BaFeNiP2 (#119) by r²SCAN -> incompressibility 76 GPa
SrVO3 (#99) by HSE -> cell volume per atom 11.6 Å3/atom; vs expt.: SrVO3 (Pm-3m): volume = 11.33 Å³/atom (diffraction)